## SnGe$_{2}$Sb$_{6}$Se$_{6}$Te$_{6}$, ultrathin sheet
HSE06@PBE results
remark: doubtful
EA: 4.41 eV

## tungsten sulfide WS$_{2}$ in P6$_{3}$/mmc, ultrathin sheet, 4 layers
GGA-PBE results
EA: 3.88 eV
expt.: WS2 (R3m): electron affinity 3.62 eV (film, 1 layer, inverse photoemission with UPS)

## magnesium zirconium oxide MgZr$_{2}$O$_{5}$ in Cmcm, (001)-oriented surface, 15.6 Å film
GGA-PBE results
EA: 1.48 eV

## calcium magnesium antimonide CaMg$_{2}$Sb$_{2}$ in P-3m1, (0001)-oriented surface, 22.4 Å film
HSE06@PBE results
EA: 2.43 eV

## SiC in C2/m, (100)-oriented surface, 10.0 Å film
r2SCAN+D3(BJ) results
EA: 3.36 eV
expt.: SiC (6H, P63mc): electron affinity 3.7 eV (300 K)

## Sc2O3 in C2/m, (100) surface, 11.3 Å film
GGA-PBEsol results
EA: 2.80 eV

## MgCdZn2S4 in Cm, (010) surface, 7.8 Å film
r²SCAN results
EA: 3.45 eV

## tetradymite-type Sb$_{2}$SeTe$_{2}$, ultrathin sheet, 3 layers
PBE+D3(BJ) results
EA: 4.40 eV